DFT (r2SCAN) run on tetragonal MgCeSbN (space group P4/nmm) finished: mean atomic volume = 21.5 Å³/atom
DFT (r2SCAN) run on SmAgS2 (space group P43212) finished: mean atomic volume = 24.0 Å³/atom
DFT (r2SCAN) run on monoclinic MnNiTlSe₃ (space group P2₁/m) finished: mean atomic volume = 23.3 Å³/atom
DFT (r2SCAN) run on TlHg3F7 (space group C2/m) finished: mean atomic volume = 16.3 Å³/atom
DFT (r2SCAN) run on orthorhombic Rh₆Mg₅As (space group Immm) finished: mean atomic volume = 14.4 Å³/atom
DFT (r2SCAN) run on orthorhombic Rh₆Ca₃As₅ (space group Pmmn) finished: mean atomic volume = 17.8 Å³/atom
DFT (r2SCAN) run on rhombohedral Pd₄Mg₃Sb (space group R3̄m) finished: mean atomic volume = 16.4 Å³/atom
DFT (r2SCAN) run on orthorhombic ScNiBaS₃ (space group Cmcm) finished: mean atomic volume = 21.1 Å³/atom
DFT (r2SCAN) run on rhombohedral Mo₄V (space group R3̄m) finished: mean atomic volume = 15.1 Å³/atom
DFT (r2SCAN) run on LaYTi (space group P4/nmm) finished: mean atomic volume = 29.4 Å³/atom
r2SCAN+U run on monoclinic U₂Cs₃Ge₂O₁₁ (space group P2₁/c) finished: mean atomic volume = 19.2 Å³/atom
DFT (r2SCAN) run on orthorhombic ZnAu₁₄Cr (space group Amm2) finished: mean atomic volume = 17.2 Å³/atom
r2SCAN+rVV10 run on triclinic C₂₇H₂₈AsI₂PPd (space group P1) finished: mean atomic volume = 11.0 Å³/atom
DFT (r2SCAN) run on MgMnFe2C (space group P4/mmm) finished: mean atomic volume = 12.2 Å³/atom
r2SCAN+U run on orthorhombic lithium manganese arsenate (LiMnAsO₄) (space group Pnma) finished: mean atomic volume = 11.6 Å³/atom
r2SCAN+rVV10 run on monoclinic Bi₂Sn₄Ba (space group C2/m) finished: mean atomic volume = 30.9 Å³/atom
DFT (r2SCAN) run on cubic GaNbMn₂ (space group Fm3̄m) finished: mean atomic volume = 15.0 Å³/atom
r2SCAN+rVV10 run on monoclinic ULaBa₂S₆ (space group P2₁/c) finished: mean atomic volume = 28.7 Å³/atom
DFT (r2SCAN) run on La4Ni2C5 (space group Pmm2) finished: mean atomic volume = 17.0 Å³/atom
DFT (r2SCAN) run on tetragonal Pt₃Mn₂Nb (space group P4/mmm) finished: mean atomic volume = 15.2 Å³/atom
r2SCAN+rVV10 run on orthorhombic MnYFrTe₃ (space group Cmcm) finished: mean atomic volume = 37.0 Å³/atom
DFT (r2SCAN) run on monoclinic Pd₈SbSe₂ (space group C2/m) finished: mean atomic volume = 16.3 Å³/atom
DFT (r2SCAN) run on tetragonal Ru₄YB₄ (space group I4₁/acd) finished: mean atomic volume = 11.6 Å³/atom [measured: volume = 11.56 Å³/atom (diffraction)]
r2SCAN+rVV10 run on Ba2FeTe3 (space group Pnma) finished: mean atomic volume = 35.4 Å³/atom